With r²SCAN, we obtain for cubic SrMoO3 (space group Pm-3m) (at 2 GPa) a calculated Eg of 0.00 eV.

Calculations on ordered Mg0.25Cd0.25Zn0.5O (space group P4mm, no. 99) with GGA-PBE yield a calculated Eg of 0.39 eV.

Calculations on ordered GeS0.5Se0.5 (space group Pmn21, no. 31) (ε_[100] = -1.5%, uniaxial) with GW (G₀W₀@PBE) yield a calculated Eg of 1.09 eV. Experimentally, unstrained GeS0.5Se0.5 (alloy, Pnma) has a band gap of 1.38 eV (polarised absorption and photoreflectance).

Calculations on Hg2PF (space group R3m) with RPBE yield a calculated Eg of 0.00 eV.

Calculations on 4H-ZnS (space group P63mc) (+1.5% biaxial strain in the (0001) plane, other dimensions held) with r²SCAN yield a calculated Eg of 2.63 eV. In the lab, unstrained ZnS (4H, P63mc) shows a band gap of 3.85 eV.

Calculations on MgO2Sn (space group P4mm, no. 99) (at 4 GPa) with LDA yield a calculated Eg of 0.89 eV.

With HSE06@PBE, we obtain for ordered ZnS0.875Se0.125 (space group P3m1, no. 156) (at 10 GPa) a calculated Eg of 3.21 eV.

Calculations on MoN2V (space group P-6m2, no. 187) ((0001) biaxial strain, ε = +2%) with GGA-PBEsol yield a calculated Eg of 0.00 eV.